Calculated properties

[PET-OMat-S (machine-learned potential)] TiHf2ZrSi4 (space group Pmmm): volume per atom = 17.2 Å^3/atom
[SevenNet-l3i5 (machine-learned potential)] Zr3VN4 (space group Pm-3m), biaxially strained by +0.5% in the (001) plane: volume per atom = 11.8 Å^3/atom
[DFT (LDA)] BaCaHfTiO6 (space group I-4), at p = 5 GPa: volume per atom = 12.1 Å^3/atom
[DFT (LDA)] CdHgZn3S5 (space group R3m), biaxially strained by -2.25% in the (11-20) plane: volume per atom = 20.5 Å^3/atom
[DFT-PBE] V6GaSn4 (space group R-3m): volume per atom = 17.9 Å^3/atom
[DFT-PBEsol] Hf2ZrTiO8 (space group Cm), biaxially strained by -1% in the (010) plane: volume per atom = 13.1 Å^3/atom
[DFT-PBE] Ca2SnO4 (calcium orthostannate) (space group Pbam): volume per atom = 13.6 Å^3/atom; vs experiment: volume = 13.02 Å³/atom (diffraction)
[Buckingham (force field)] titanium dioxide-B, biaxially strained by -1.6% in the (001) plane: volume per atom = 11.7 Å^3/atom; vs experiment: unstrained TiO2 (P42/mnm): volume = 10.41 Å³/atom (diffraction)
[SevenNet-0 (machine-learned potential)] β-germanium nitride (space group P63/m), biaxially strained by +2.4% in the (0001) plane: volume per atom = 13.2 Å^3/atom
[DFT-PBE] wurtzite AlSb (space group P63mc), +1% biaxial strain in the (10-10) plane: volume per atom = 30.7 Å^3/atom; vs experiment: unstrained AlSb (F-43m): volume = 28.86 Å³/atom (diffraction)
[PET-OMAD-S (machine-learned potential)] Hf2ZrNbO8 (space group Amm2), -0.5% biaxial strain in the (010) plane: volume per atom = 10.7 Å^3/atom
[rigid-ion Morse (force field)] GeSnO4 (space group P21/m) (remark: doubtful): volume per atom = 11.7 Å^3/atom
[DFT-PBE] Y3Ni4Sn2Ge2 (space group Immm): volume per atom = 18.4 Å^3/atom
[DFT-PBEsol] SnCuPF (space group P4/mmm): volume per atom = 16.9 Å^3/atom
[PET-MAD-S 1.6 (machine-learned potential)] Ni2AuSn (space group Cmcm), biaxially strained by -1.2% in the (001) plane: volume per atom = 14.3 Å^3/atom
[Stillinger-Weber (force field)] HgS (space group P63mc), started as P63mc (form 2): volume per atom = 25.1 Å^3/atom; vs experiment: HgS (F-43m): volume = 25.05 Å³/atom (diffraction)
[GFN1-xTB (tight binding)] WMoS2Se2 (space group Pm) (remark: doubtful: it relaxed to a cell whose proportions differ from the given one's by over 8%): volume per atom = 18.3 Å^3/atom
[DFT-PBEsol] La3Y3TaNbSe14 (space group P1): volume per atom = 25.4 Å^3/atom
[PET-OMat-S (machine-learned potential)] HfWN2 (space group P-6): volume per atom = 11.7 Å^3/atom
[DFT (LDA)] hexagonal close-packed palladium: volume per atom = 14.1 Å^3/atom; vs experiment: Pd (Fm-3m): volume = 14.75 Å³/atom (diffraction)
[PET-OMat-S (machine-learned potential)] IrNi3Ge2Si2 (space group Pm), biaxially strained by +1.5% in the (100) plane: volume per atom = 13.8 Å^3/atom
[DFT-PBEsol] hcp magnesium, biaxially strained by -1.2% in the (11-20) plane: volume per atom = 22.1 Å^3/atom; vs experiment: unstrained Mg (P63/mmc): volume = 23.79 Å³/atom (diffraction)
[CHGNet 0.3.0 (machine-learned potential)] LiAg3Cl4 (space group P-43m), biaxially strained by -1% in the (001) plane: volume per atom = 26.1 Å^3/atom
[DFT-PBEsol] LaTa3O9 (space group C2/m), -0.8% uniaxial strain along [001]: volume per atom = 14.0 Å^3/atom; vs experiment: unstrained LaTa3O9 (Pnma): volume = 12.11 Å³/atom (diffraction)